DFT results

crystal & symmetry & case & theory & remark & result & measured \\
\hline
monoclinic CsKCd$_2$P$_2$ & C2/m & - & HSE06 & - & calculated bandgap 0.98 eV & - \\
tetragonal CaCoNiSi$_2$(100) surface & I-4m2 & 5.8 Å thick & r²SCAN+rVV10 & - & γ$_{surf}$ 1.85 J m⁻² & - \\
rhombohedral Mg$_2$Zn$_3$S$_3$Te$_2$ & R3m & - & LDA+U & - & calculated minimum direct band gap 0.606 eV & - \\
monoclinic LiSeAsS & Cm & point defect Ge$_\text{As}$, 1 out of 8 & r2SCAN & doubtful: the cell's symmetry or starting geometry may have kept it from a lower structure & ΔE$_{sub}$ 0.08 eV & - \\
InGeS3 & - & neutral In vacancy in a sheet, 30-atom cell & HSE06 & doubtful & vacuum work function 5.72 eV & - \\
monoclinic Ga$_6$Te$_3$Se$_2$S & Cm & point defect V$_\text{Ga}^{0}$ (site 2 of 6), simulation box of 36 atoms & r²SCAN+D3(BJ) & - & avg. 1NN radial relaxation around the defect (+ outward, − inward) -0.419 Å; max. displacement of host atoms 0.845 Å & - \\
monoclinic Sb$_2$Te$_2$Se & Cm & - & r²SCAN+D3(BJ) & - & mean atomic volume 31.0 Å³ per atom & Sb2Te2Se (R-3m): volume = 30.32 Å³/atom (302 K, diffraction) \\
tetragonal PtNiCu$_2$ & I-4m2 & - & PBEsol & - & unit cell dimension a 3.671 Å; c lattice constant 7.181 Å & - \\
monoclinic MgHf$_5$N$_6$(010) surface & C2/m & 14.2 Å thick & PET-OMAD-S (machine-learned potential) & - & γ$_{surf}$ 3.13 J m⁻² & - \\
trigonal TlCdInBr$_6$ & P312 & - & PET-OMAD-S (machine-learned potential) & - & lowest optical phonon frequency at Γ (imaginary shown as negative) 21.32 1/cm & - \\
perovskite KNiF3 & Pm-3m & Sr substituting for K, 1 in 6 & r2SCAN & - & unit cell dimension a 4.022 Å; average nearest-neighbor distance at the 12-coordinate dopant site 2.741 Å; change in average atomic volume 2.141 % & - \\
InSb (indium(III) antimonide) & - & point defect Y$_\text{In}$, 1 out of 16 & r2SCAN & - & unit cell dimension a 6.581 Å; average nearest-neighbor distance at the 4-coordinate dopant site 2.976 Å; change in average atomic volume 1.129 % & - \\
tetragonal Sr$_2$Pd$_5$P$_2$ & P4/mmm & point defect V$_\text{Sr}^{0}$ (16-fold site), 36-atom supercell, elemental reference states & HSE06 & doubtful: it includes the strain energy of another functional's geometry & E$_{form}$ 3.56 eV & - \\
orthorhombic Sc$_2$HfPd$_3$Ge$_3$ & Amm2 & point defect V$_\text{Ge}^{0}$ (next to 2 Hf, 3 Pd and 4 Sc), simulation box of 36 atoms & HISS & - & near-Fermi-level density of states (DOS, window half-width ≈ 0.4 eV) 0.364 states/eV per atom & - \\
tetragonal NiB (nickel monoboride) & I4$_1$/amd & (110) facet, 4.1 Å thick & LDA & - & near-Fermi-level density of states (DOS, window half-width ≈ 0.2 eV) 0.368 states/eV per atom & - \\
delafossite silver indium oxide & - & - & HSE12s & - & calculated max. energy gap near E$_F$ 1.852 eV; calculated energy separation between the highest filled and lowest empty states 1.852 eV & band gap = 2.05 eV (3-layer polytype, powder, diffuse reflectance) \\
rhombohedral Cd$_2$BiSbO$_6$ & R3 & - & LDA & doubtful: it includes the strain energy of another functional's geometry & E$_{mix}$ (ref. CdBiO$_3$ and CdSbO$_3$, both R3) -126.1 meV atom⁻¹ & - \\
CsRb2IrO4 & I-4m2 & neutral O interstitial, 32-atom cell & N12 & doubtful & calculated max. energy gap near E$_F$ 0.464 eV & - \\
tetragonal Zr$_5$Zn(110) surface & P4/mmm & 6.7 Å thick & r²SCAN+rVV10+SOC & doubtful: it includes the strain energy of another functional's geometry & γ$_{surf}$ 1.76 J m⁻² & - \\
rhombohedral Zr$_2$Rh$_3$Si & R-3m & point defect As$_\text{Si}$, 1 out of 4 & r²SCAN-L & - & near-Fermi-level density of states (DOS, window half-width ≈ 0.4 eV) 0.741 states/eV per atom & - \\
tetragonal TaNi & P4/nmm & - & r2SCAN & - & mean atomic volume 14.3 Å³ per atom & - \\
VPdTe$_4$ & - & 2D sheet & PBEsol & - & unit cell dimension a 3.636 Å; b 6.168 Å; thickness d from the bottommost to the topmost atom 3.824 Å & - \\
TaMoN & P4/nmm & - & r2SCAN & - & unit cell dimension a 3.076 Å; c lattice constant 7.821 Å & a = 3.081, c = 7.8 Å (Z phase, filled θ-CuTi type) \\
TaMoSe$_4$ & - & point defect V$_\text{Se}^{0}$ (next to 1 Mo and 2 Ta) in a sheet, simulation box of 36 atoms & PBEsol & - & near-Fermi-level density of states (DOS, window half-width ≈ 0.4 eV) 0.481 states/eV per atom & - \\
ZrTeS4 & - & sheet & r2SCAN & - & electron affinity (EA) 4.79 eV & - \\
monoclinic Mg$_3$Ga$_2$SnO$_8$ & Cm & point defect V$_\text{Ga}^{0}$ (site 2 of 2), simulation box of 28 atoms & HSE06 & - & avg. 1NN radial relaxation around the defect (+ outward, − inward) 0.136 Å; max. displacement of host atoms 0.412 Å & - \\
monoclinic Al$_2$SeSCl$_2$ & Pm & - & r²SCAN+D3(BJ) & - & K$_0$ 27 GPa & - \\
tetragonal Co$_3$Pt$_4$Ni & I4/mmm & point defect V$_\text{Co}^{0}$ (next to 4 Ni and 8 Pt), 32-atom supercell, elemental reference states & MACE-MPA-0 (machine-learned potential) & - & E$_{form}$ 1.01 eV & - \\
monoclinic Sb$_3$O$_4$Cl & P2/c & point defect V$_\text{Sb}^{0}$ (3-fold site), simulation box of 32 atoms & PBEsol & - & net magnetic moment of the simulation cell (spin only) 1 Bohr magnetons; maximum local spin moment 0.130 Bohr magnetons & - \\
C54 titanium disilicide & Fddd & point defect Sb$_\text{Ti}$, 1 out of 12 & r2SCAN & - & ΔE$_{sub}$ 5.64 eV & - \\
Y4BiTe3 & Cmmm & neutral Te-on-Bi antisite, 32-atom cell & HSE06 & - & near-Fermi-level density of states (DOS, window half-width ≈ 0.4 eV) 0.466 states/eV per atom & - \\
In2Se5 & I4/m & neutral Se vacancy (4-fold site), 28-atom cell & mBEEF & - & net magnetic moment of the simulation cell (spin only) 1.999 Bohr magnetons; maximum local spin moment 0.269 Bohr magnetons & - \\